First-principles data

* SnOS [P4̄m2]: GW (G0W0@PBEsol) theoretical smallest valence-to-conduction band gap at the same k-point 1.393 eV
* KInSe₂ [I4̄2d], under biaxial strain of +2% in the (001) plane, other dimensions fixed: r2SCAN+D4 theoretical smallest valence-to-conduction band gap at the same k-point 1.706 eV [expt.: KInSe2 (C2/c): optical gap 2.71 eV (at an unstated temperature, from a Tauc plot of absorption, on a film)]
* tetragonal PbTiO₃, biaxial ε∥ = +1.6%, (001) plane: HSE06 theoretical smallest valence-to-conduction band gap at the same k-point 3.188 eV
* ordered SnS₀.₅Se₀.₅ [Pmn2₁]: r2SCAN+rVV10 theoretical smallest valence-to-conduction band gap at the same k-point 1.201 eV
* InGaAl5As7 [Cm], +2% uniaxial strain along [010]: PBE0@PBE theoretical smallest valence-to-conduction band gap at the same k-point 2.308 eV
* GaN [P6₃/mmc], under 1.5 GPa: r2SCAN+rVV10 theoretical smallest valence-to-conduction band gap at the same k-point 1.988 eV [expt.: GaN (P63mc) at ambient pressure: band gap 3.4 eV (bulk)]
* CsNaTe [P4/nmm], on the lattice of CsNaSe: GW (G0W0@PBE) theoretical smallest valence-to-conduction band gap at the same k-point 3.707 eV
* Ba₂PbO₄ [I4/mmm], in the Ba₂SnO₄ lattice: HSE06 theoretical smallest valence-to-conduction band gap at the same k-point 3.020 eV
* ScAlN2 [Pna21]: optB88-vdW theoretical smallest valence-to-conduction band gap at the same k-point 2.628 eV
* ScInAl2N4 [P2/m]: HSE06 theoretical smallest valence-to-conduction band gap at the same k-point 3.210 eV
* In2GaAlN4 [I-4], +3% biaxial strain in the (001) plane: PBEsol theoretical smallest valence-to-conduction band gap at the same k-point 0.720 eV
* ZrGeO₄ [I4̄m2], biaxial ε∥ = +1.5%, (110) plane: HSE06@PBE theoretical smallest valence-to-conduction band gap at the same k-point 4.836 eV
* BaCa₂F₆ [P3̄m1]: r²SCAN theoretical smallest valence-to-conduction band gap at the same k-point 7.301 eV
* RbO₃Cl [R3m], +0.8% strain applied along the [11̄00] axis: PBE0 theoretical smallest valence-to-conduction band gap at the same k-point 7.761 eV
* WSi₃O₈ [C2], +1% strain applied along the [001] axis: PBEsol theoretical smallest valence-to-conduction band gap at the same k-point 1.368 eV
* Ga₄ScAlN₆ [Cm], [001] axis strained by -3.6%, remaining dimensions unchanged: LDA theoretical smallest valence-to-conduction band gap at the same k-point 2.620 eV
* In₃Ga₄AlS₈ [P3m1]: LDA theoretical smallest valence-to-conduction band gap at the same k-point 0.995 eV
* ZrSnGeSi3N8 [R3m], -1.2% uniaxial strain along [0001]: LDA theoretical smallest valence-to-conduction band gap at the same k-point 1.052 eV
* HgCd3S4 [Cm], on the lattice of HgZn3S4: HSE06@PBE theoretical smallest valence-to-conduction band gap at the same k-point 1.679 eV
* cinnabar-type HgSe [P3₂21]: GW (G0W0@PBE) theoretical smallest valence-to-conduction band gap at the same k-point 1.120 eV [expt.: HgSe (F-43m): band gap 0.0 eV (zero-gap material)]
* Sc₃GaO₆ [R3]: PBE+D2 theoretical smallest valence-to-conduction band gap at the same k-point 4.356 eV
* PbSc₂ZrO₆ [R32]: PBE theoretical smallest valence-to-conduction band gap at the same k-point 2.472 eV
* CdI2-type HfSe₂, under biaxial strain of +1% in the (0001) plane, other dimensions fixed: HSE06 theoretical smallest valence-to-conduction band gap at the same k-point 2.088 eV [expt.: unstrained HfSe2 (1T, P-3m1): smallest direct gap 2.02 eV (reflectivity)]
* Pb₄SnS₃Se₂ [I4mm]: PBEsol (remark: doubtful: the gap is so narrow that the bands may be crossed or inverted) theoretical smallest valence-to-conduction band gap at the same k-point 0.149 eV
* Si₂As₃PO₁₄ [P1], biaxial ε∥ = -1%, (001) plane: HSE06@PBE theoretical smallest valence-to-conduction band gap at the same k-point 4.824 eV
* MgCdZn₂O₄ [Pm], -1% strain applied along the [001] axis: HSE06@PBE theoretical smallest valence-to-conduction band gap at the same k-point 2.408 eV
* BaTiO₃ [Amm2]: r2SCANh theoretical smallest valence-to-conduction band gap at the same k-point 3.768 eV [expt.: BaTiO3 (tetragonal, P4mm): smallest direct gap 3.05 eV (single crystal, 298 K, from k^2 extrapolation, optical absorption edge)]
* YScSi₂O₇ [C2], biaxial ε∥ = -0.75%, (001) plane: PBE theoretical smallest valence-to-conduction band gap at the same k-point 4.844 eV
* ScGe2SbSe5 [P3m1], +1.5% uniaxial strain along [1-100]: rev-vdW-DF2 theoretical smallest valence-to-conduction band gap at the same k-point 0.642 eV
* LaYAlGaO₆ [R3], biaxial ε∥ = -1.5%, (0001) plane: PBEsol theoretical smallest valence-to-conduction band gap at the same k-point 4.880 eV
* ordered Zr₀.₅Hf₀.₅O₂ [P4̄m2]: revPBE theoretical smallest valence-to-conduction band gap at the same k-point 4.356 eV
* tetragonal zircon BiVO₄, under 12 GPa: HSE06 theoretical smallest valence-to-conduction band gap at the same k-point 3.130 eV